Calculated properties

Q: What does DSH give for Ti substituting for Zn (site 2 of 2) in 4H-ZnS [P63mc] (1 in 16) (remark: doubtful)?
A: The calculated largest E$_g$ near the Fermi energy is 2.440 eV.
Measurements on undoped ZnS (4H, P63mc) find a band gap of 3.85 eV.

Q: What does DFT-r2SCAN give for a platinum-for-tellurium substitution (Pt$_{Te}$) (6-fold site) in rhombohedral Te$_4$O$_9$ [R$\bar{3}$, no. 148] (substituted fraction x = 1/8)?
A: The calculated largest E$_g$ near the Fermi energy is 2.094 eV and the calculated electronic gap between occupied and empty levels is 0.000 eV.

Task: estimate the B3PW91 result for the neutral silicon vacancy (V$_{Si}$) in orthorhombic BaMgSi [Pnma, no. 62] (periodic cell with 24 atoms) (remark: doubtful).
Answer: calculated largest E$_g$ near the Fermi energy 0.424 eV

Task: estimate the DFT-HSE06 result for 3R-AgAlO$_2$.
Answer: calculated largest E$_g$ near the Fermi energy 2.879 eV and calculated electronic gap between occupied and empty levels 2.879 eV
When AgAlO2 (R-3m) is measured, the band gap is 3.2 eV (3-layer polytype, powder, diffuse reflectance).

Q: What does HISS give for Co_Cu in CuS3SnY [Ama2, No. 40] (sublattice concentration 1/6)?
A: The calculated largest E$_g$ near the Fermi energy is 2.115 eV, the calculated electronic gap between occupied and empty levels is 2.115 eV, the net μ$_{spin}$ per cell is 2 μ_B and the highest spin moment of any atom is 1.852 μ_B.

Task: estimate the DFT-HSE06 result for a tin-for-gallium substitution (Sn$_{Ga}$) in orthorhombic CsGaH$_4$ [Pnma, no. 62] (dopant: Sn, 25%).
Answer: calculated largest E$_g$ near the Fermi energy 1.293 eV and calculated electronic gap between occupied and empty levels 0.000 eV

Q: What does GW (G₀W₀@r²SCAN) give for the neutral gallium vacancy (V$_{Ga}$) in rhombohedral GaAl$_5$P$_6$ [R3, no. 146] (periodic cell with 48 atoms)?
A: The calculated largest E$_g$ near the Fermi energy is 1.571 eV and the calculated electronic gap between occupied and empty levels is 0.835 eV.

Task: estimate the DFT-HSE06 result for a magnesium-for-zirconium substitution (Mg$_{Zr}$) in reidite (ZrSiO$_4$) [I4$_1$/a, no. 88] (substituted fraction x = 1/8).
Answer: calculated largest E$_g$ near the Fermi energy 5.150 eV, calculated electronic gap between occupied and empty levels 0.016 eV, net μ$_{spin}$ per cell 2 μ_B and highest spin moment of any atom 0.262 μ_B
Measurements on undoped ZrSiO4 (body-centred tetragonal, I41/amd) find a band gap of 6.5 eV (approximate experimental value).